DFT results

LAK predicts that AlBNAs (R3m, No. 160) has a conduction-band effective mass of 0.38 m_e.

PBEsol gives scandium gallium aluminum nitride (ScGaAl2N4) (R3m, No. 160) a conduction-band effective mass of 0.53 m_e.

PBEsol predicts that layered LiCoO2 (R-3m, No. 166) (-3% (10-10) biaxial strain, out-of-plane dimension fixed) has a conduction-band effective mass of 1.54 m_e.

PBE gives antifluorite Li2Te (Fm-3m) (+2.4% uniaxial strain along [111]) a conduction-band effective mass of 0.36 m_e.

TASK gives scandium aluminum nitride (Sc2AlN3) (I4/mmm, No. 139) (+1.5% [001] uniaxial strain) a conduction-band effective mass of 0.28 m_e.

PBEsol gives B1 MgS a conduction-band effective mass of 0.34 m_e.

PBEsol+D3(BJ) predicts that zincblende CdTe (+3% strain along [001], no Poisson relaxation) has a conduction-band effective mass of 0.05 m_e. Experimentally, unstrained CdTe (F-43m) has an electron mass of 0.096 m_e.

PBEsol predicts that cubic BAs (F-43m) (-1.5% biaxial strain in the (001) plane) has a conduction-band effective mass of 0.29 m_e.

PBEsol gives ordered AlP0.5As0.5 (I-42d, No. 122) (remark: doubtful) a conduction-band effective mass of 0.31 m_e.

r²SCAN+D3(BJ) predicts that sodium telluride (Na2Te) (Fm-3m, No. 225) (at 6 GPa) has a conduction-band effective mass of 0.41 m_e.

PBE+D3(BJ) predicts that GaAlPSb (Pmm2, No. 25) has a conduction-band effective mass of 0.15 m_e.

MS2 predicts that SnGeO4 (Cmmm) has a conduction-band effective mass of 0.19 m_e.

PBE+D3(BJ) gives 2H-SnS2 (P-3m1, No. 164) (+1% (0001) biaxial strain, out-of-plane dimension fixed) a conduction-band effective mass of 0.40 m_e.

PBEsol predicts that Na8S3O (Pm-3m, No. 221) has a conduction-band effective mass of 0.29 m_e.

PBEsol predicts that Al3P2N (Cmc2_1, No. 36) (remark: doubtful) has a conduction-band effective mass of 0.35 m_e.

rev-vdW-DF2 gives ordered GeS0.5Te0.5 (R3m, No. 160) (+1.5% (0001) biaxial strain, out-of-plane dimension fixed) a conduction-band effective mass of 0.33 m_e.

PBE+D3(BJ) gives ordered BaSe0.75S0.25 (Pm-3m, No. 221) a conduction-band effective mass of 0.37 m_e.

RPBE predicts that rock-salt BaS (Fm-3m) (+1.5% biaxial strain in the (111) plane) has a conduction-band effective mass of 0.47 m_e.

TPSS predicts that normal spinel MgAl2O4 (biaxial ε_∥ = -1.5%, (001) plane) has a conduction-band effective mass of 0.37 m_e.

r²SCAN predicts that zincblende Si0.5Ge0.5 (-1.5% (001) biaxial strain, out-of-plane dimension fixed) has a conduction-band effective mass of 0.26 m_e.

r²SCAN gives cubic antiperovskite Ca3NSb (biaxial ε_∥ = -2%, (111) plane) a conduction-band effective mass of 0.20 m_e.

PBEsol gives thallium indium gallium selenide (Tl2InGaSe4) (I-42m, No. 121) a conduction-band effective mass of 0.37 m_e.

PBEsol predicts that rocksalt CaSe (Fm-3m, No. 225) (-3% (001) biaxial strain, out-of-plane dimension fixed) (remark: doubtful) has a conduction-band effective mass of 0.35 m_e.

PBEsol gives zinc-blende GaN (F-43m) a conduction-band effective mass of 0.16 m_e. Experiment gives GaN (F-43m) an electron mass of 0.15 m_e (zincblende, band edge).

LDA gives yttrium gallium nitride (YGaN2) (P3m1, No. 156) (biaxial ε_∥ = -1.5%, (11-20) plane) a conduction-band effective mass of 0.15 m_e.

GFN1-xTB (tight binding) predicts that GeC (R-3m, No. 166) (+1% [1-100] uniaxial strain) has a conduction-band effective mass of 0.15 m_e.

GLLB-SC predicts that calcium magnesium antimonide (CaMg2Sb2) (P-3m1, No. 164) (at 1 GPa) has a conduction-band effective mass of 0.32 m_e.

PBE predicts that rhombohedral GeSe (remark: doubtful: the gap is so narrow that the bands may be inverted) has a conduction-band effective mass of 0.12 m_e.

rev-vdW-DF2 predicts that ordered CdS0.5Se0.5 (P-4m2, No. 115) (+1% [001] uniaxial strain) has a conduction-band effective mass of 0.07 m_e.

GLLB-SC gives ordered Sc0.5Al0.5N (P4/mmm, No. 123) (-0.5% [110] uniaxial strain) a conduction-band effective mass of 0.35 m_e.

PBEsol gives MgZnSe2 (P3m1) (+2% biaxial strain in the (0001) plane) a conduction-band effective mass of 0.12 m_e.

PBE+D4 gives antifluorite Rb2S (Fm-3m) (+2.25% uniaxial strain along [001]) a conduction-band effective mass of 0.34 m_e.